Simulation summary

Within r2SCAN+U, CoGaTeO$_{6}$ (space group P4$_{2}$nm) is found to have a bulk over shear modulus of 1.83, a longitudinal sound speed of 7.79 km/s, a transverse sound speed of 4.38 km/s, a mean sound speed of 4.87 km/s, a Debye temperature of 674 K and a minimum lattice thermal conductivity of 2.0 W/(m K).
Ca$_{4}$Ag$_{2}$Au (space group R$\bar{3}$m) was studied in r2SCAN (remark: metallic, and in good metals electrons carry most of the heat), where its bulk over shear modulus equals 3.20, its longitudinal sound speed equals 3.11 km/s, its transverse sound speed equals 1.46 km/s, its mean sound speed equals 1.65 km/s, its Debye temperature equals 162 K and its minimum lattice thermal conductivity equals 0.37 W/(m K).
Within r2SCAN+rVV10, MgGa$_{2}$Te$_{4}$ (space group I$\bar{4}$) is found to have a bulk over shear modulus of 1.85, a longitudinal sound speed of 3.31 km/s, a transverse sound speed of 1.86 km/s, a mean sound speed of 2.07 km/s, a Debye temperature of 194 K and a minimum lattice thermal conductivity of 0.39 W/(m K).
Within r2SCAN+rVV10, Sr$_{3}$Ca$_{3}$SnS$_{8}$ (space group R$\bar{3}$m) is found to have a bulk over shear modulus of 1.57, a longitudinal sound speed of 5.46 km/s, a transverse sound speed of 3.21 km/s, a mean sound speed of 3.55 km/s, a Debye temperature of 357 K and a minimum lattice thermal conductivity of 0.75 W/(m K).
K$_{8}$Cr$_{4}$UO$_{18}$(NO$_{3}$)$_{2}$ (space group P$\bar{1}$) was studied in r2SCAN, where its bulk over shear modulus equals 2.00, its longitudinal sound speed equals 3.73 km/s, its transverse sound speed equals 2.04 km/s, its mean sound speed equals 2.28 km/s, its Debye temperature equals 269 K and its minimum lattice thermal conductivity equals 0.69 W/(m K).
Within r2SCAN, V$_{2}$WRu$_{3}$ (space group P4/mmm) (remark: metallic, and in good metals electrons carry most of the heat) is found to have a bulk over shear modulus of 2.74, a longitudinal sound speed of 6.02 km/s, a transverse sound speed of 2.98 km/s, a mean sound speed of 3.35 km/s, a Debye temperature of 415 K and a minimum lattice thermal conductivity of 1.2 W/(m K).
beta-Mn-type Pd$_{3}$Ag$_{2}$S was studied in r2SCAN (remark: metallic, and in good metals electrons carry most of the heat), where its bulk over shear modulus equals 5.30, its longitudinal sound speed equals 3.99 km/s, its transverse sound speed equals 1.55 km/s, its mean sound speed equals 1.76 km/s, its Debye temperature equals 207 K and its minimum lattice thermal conductivity equals 0.62 W/(m K). Measurements on it find a Debye temperature of 230 K (single crystal, calorimetric, T^3 term of low-temperature heat capacity in 1 T).
Within r2SCAN, Hf3Fe2Ru (space group P4/mmm) (remark: metallic, and in good metals electrons carry most of the heat) is found to have a bulk over shear modulus of 1.88, a longitudinal sound speed of 4.78 km/s, a transverse sound speed of 2.67 km/s, a mean sound speed of 2.97 km/s, a Debye temperature of 351 K and a minimum lattice thermal conductivity of 0.89 W/(m K).
Within r2SCAN, Hf4N5 (space group I4/m) (remark: metallic, and in good metals electrons carry most of the heat) is found to have a bulk over shear modulus of 1.52, a longitudinal sound speed of 6.09 km/s, a transverse sound speed of 3.60 km/s, a mean sound speed of 3.99 km/s, a Debye temperature of 512 K and a minimum lattice thermal conductivity of 1.4 W/(m K).
Within r2SCAN, Dy$_{2}$Ni$_{2}$Al (space group Immm) (remark: metallic, and in good metals electrons carry most of the heat) is found to have a bulk over shear modulus of 2.56, a longitudinal sound speed of 4.20 km/s, a transverse sound speed of 2.13 km/s, a mean sound speed of 2.39 km/s, a Debye temperature of 269 K and a minimum lattice thermal conductivity of 0.68 W/(m K).
Tm$_{2}$Au (space group Pnma) was studied in r2SCAN (remark: metallic, and in good metals electrons carry most of the heat), where its bulk over shear modulus equals 2.58, its longitudinal sound speed equals 3.09 km/s, its transverse sound speed equals 1.56 km/s, its mean sound speed equals 1.75 km/s, its Debye temperature equals 179 K and its minimum lattice thermal conductivity equals 0.41 W/(m K).
Within r2SCAN+U, Mg2Mn2Ta2O9 (space group P-3c1) is found to have a bulk over shear modulus of 2.33, a longitudinal sound speed of 6.24 km/s, a transverse sound speed of 3.26 km/s, a mean sound speed of 3.64 km/s, a Debye temperature of 484 K and a minimum lattice thermal conductivity of 1.4 W/(m K).